First-principles data

With DFT (r2SCAN), we obtain for Na2SnTeO6 [P21/c] a mass density of 5.65 g/cc, a ΔE vs. competing phases of 43 meV/atom and an atomisation energy per atom of 4.11 eV per atom.
With r2SCAN+rVV10, we obtain for MgCd2S3 [P-3m1] a magnetization M of 0.00 Bohr magnetons per atom.
Calculations on CsCl-type RuGa with the RPA on formation and cohesion (on PBEsol's orbitals) yield a cohesive energy E_coh from ACFDT-RPA of 4.90 eV per atom and a random-phase-approximation (RPA) formation energy of -0.33 eV per atom. In the lab, it shows a formation enthalpy of -70.8 kJ/mol (give or take 0.024, by direct synthesis calorimetry).
Calculations on NaBaTa2O6 [P63/mmc] with DFT (r2SCAN) yield a mass density of 7.57 g/cc, a ΔE vs. competing phases of 66 meV/atom, an atomisation energy per atom of 6.58 eV per atom and an electronic DOS g(EF) of 0.19 per eV per atom.
With DFT (r2SCAN), we obtain for SrCaGa4H4 [P-3m1] a magnetization M of 0.00 Bohr magnetons per atom.
With DFT (r2SCAN), we obtain for Li2CuN [P63/mmc] a magnetization M of 0.00 Bohr magnetons per atom.
Calculations on Zr4Al3 [P6/mmm] with DFT-PBE yield a volume per atom of 19.8 Å³/atom.
Calculations on GdMgTl [P63mc] with DFT (r2SCAN) yield a mass density of 8.32 g/cc, a ΔE vs. competing phases of 37 meV/atom, an atomisation energy per atom of 2.98 eV per atom and an electronic DOS g(EF) of 0.25 per eV per atom.
With hybrid DFT (HSE06), we obtain for NaHoO2 [R-3m] (remark: 4f levels left out) a calculated electronic band gap of 5.80 eV.
Calculations on Ga4Se3S [P3m1] with DFT (r2SCAN) yield a mass density of 4.57 g/cc, a ΔE vs. competing phases of 8 meV/atom and an atomisation energy per atom of 3.44 eV per atom.
With DFT-PBE, we obtain for Pb3WO6 [P21] a calculated electronic band gap of 2.33 eV.
With DFT (r2SCAN), we obtain for LuAuBi [Pnma] an E_form of -0.60 eV per atom.
Calculations on CsAsF4 [C2] with r2SCAN+rVV10 yield a volume per atom of 20.4 Å³/atom. Experimentally, CsAsF4 (P21) has a volume of 21.10 Å³/atom (diffraction).
With DFT (r2SCAN), we obtain for CaBe3O4 [P-62c] a magnetization M of 0.00 Bohr magnetons per atom.
Calculations on RbPbBr3 [R-3] with DFT (r2SCAN) yield an E_form of -1.44 eV per atom.
Calculations on Cs2TlF5 [C2/m] with hybrid DFT (HSE06) yield a calculated electronic band gap of 5.27 eV.
With hybrid DFT (HSE06), we obtain for CsGaO2 [Fd-3m] an E_form of -1.80 eV per atom.
Calculations on Y4Os3Ga5 [Amm2] with DFT (r2SCAN) yield a mass density of 9.66 g/cc, an atomisation energy per atom of 5.15 eV per atom and an electronic DOS g(EF) of 0.645 per eV per atom.
With DFT-PBE, we obtain for Th3PN3 [P63mc] a mass density of 9.42 g/cc, a ΔE vs. competing phases of -26 meV/atom and an atomisation energy per atom of 7.03 eV per atom.
With DFT-PBEsol, we obtain for EuMgAlO4 [R3m] a PBEsol band gap excluding f states (at the Hubbard-I valence) of 3.5 eV.
Calculations on CsAgCd2Te3 [P42/mmc] with r2SCAN+rVV10 yield a volume per atom of 36.5 Å³/atom.
Calculations on Cs2CuTaS4 [C2] with an optimally tuned hybrid with spin-orbit coupling yield a calculated electronic band gap of 3.95 eV.
Calculations on Cu2MoSe4 [I-42m] with DD-r2SCANH with spin-orbit coupling yield an Eg^dir − Eg (DD-r2SCANH) of 0.25 eV.
With r2SCAN+rVV10, we obtain for NdTmS3 [P21/m] a mass density of 6.06 g/cc and a ΔE vs. competing phases of -3 meV/atom.
With G0W0 with the Wannier-Mott model (from r2SCAN), we obtain for LaNb3O6 [P-62m] a lowest G₀W₀-BSE excitation energy at Q = 0 of 2.42 eV.
Calculations on CaCo4As3 [P4/mmm] with DFT-PBE yield an E_form of -0.41 eV per atom.
Calculations on Ga3V(OH)12 [P1] with r2SCAN+rVV10 yield a mass density of 3.85 g/cc, a ΔE vs. competing phases of 26 meV/atom and an atomisation energy per atom of 4.23 eV per atom.
With DFT (r2SCAN), we obtain for Mg3SiSe4Br2 [Pnma] an E_form of -1.27 eV per atom.
Calculations on GdMgCu2 [Fm-3m] with DFT (r2SCAN) yield a volume per atom of 18.4 Å³/atom.
With hybrid DFT (HSE06), we obtain for CsGeBr2F [Cm] a calculated Eg^dir of 2.90 eV.
Calculations on Tl2AgCuTe2 [P4/nmm] with DFT (r2SCAN) yield a mass density of 8.19 g/cc, a ΔE vs. competing phases of 39 meV/atom and an atomisation energy per atom of 2.79 eV per atom.
Calculations on Rb3W2I9 [R3m] with r2SCAN+rVV10 yield a mass density of 5.42 g/cc, a ΔE vs. competing phases of 61 meV/atom and an atomisation energy per atom of 3.09 eV per atom.